{"compound": "AgNaTa2O6", "space_group": "Amm2", "method": "SevenNet-0 (machine-learned potential)", "minimum optical phonon frequency ω_min at the Γ point (imaginary modes negative) [cm^-1]": -35.83}
{"compound": "GdCoPbSi2", "space_group": "Aem2", "system": "at 10 GPa", "method": "DFT-PBEsol", "average volume per atom [A^3/atom]": 17}
{"compound": "hafnon (HfSiO4)", "system": "+1% uniaxial strain along [001], other dimensions held", "method": "DFT-HSE06", "calculated direct band gap [eV]": 7.604, "E_strained − E_unstrained [meV atom⁻¹]": 1.501, "applied uniaxial stress (σ > 0 for tension) [GPa]": 4.960}
{"compound": "CoAg3Al3", "space_group": "R3m", "method": "EAM (force field)", "average volume per atom [A^3/atom]": 16}
{"compound": "In3Ga2N2As3", "space_group": "Cm", "method": "DFT-PBEsol", "average volume per atom [A^3/atom]": 20}
{"compound": "ordered Ba0.5Ca0.5Mn2As2", "space_group": "Pm", "system": "-1% biaxial strain in the (001) plane", "method": "DFT-PBEsol", "maximum distance from Ca to its first-shell neighbors [Å]": 3.205, "ε_⊥ (normal to the (001) plane) [%]": 0.637}
{"compound": "CCl3F3Si", "space_group": "C2/m", "method": "HSE06+D3", "min. Cl–1NN distance [Å]": 2.008, "maximum distance from Cl to its first-shell neighbors [Å]": 2.010}
{"compound": "RuGe", "space_group": "P63/mmc", "system": "started as NiAs type", "method": "MN15-L", "calculated E_gap [eV]": 0.0, "experimental value": "RuGe (B20 cubic, P213): band gap = 0.15 eV (ceramic, electrical resistivity)"}
{"compound": "In2BiSb", "space_group": "P21/m", "system": "+0.75% biaxial strain in the (100) plane", "method": "DFT-r2SCAN", "remark": "doubtful: it relaxed to a cell whose proportions differ from the given one's by over 8%", "calculated E_gap [eV]": 0.0}
{"compound": "KMgBiI6", "space_group": "P312", "method": "TASK", "calculated E_gap [eV]": 3.8}
{"compound": "Y2In4O9", "space_group": "Cm", "method": "DFT-r2SCAN", "length of lattice vector a [Å]": 13.88, "b lattice parameter [Å]": 3.367, "c-axis length [Å]": 8.423, "volumetric mass density [g/cm³]": 6.739, "mean NN distance [Å]": 2.155, "β angle of the conventional unit cell [degrees]": 102.1}
{"compound": "CuIn8", "space_group": "I4/mmm", "system": "at 2 GPa", "method": "DFT-PBEsol", "average volume per atom [A^3/atom]": 22}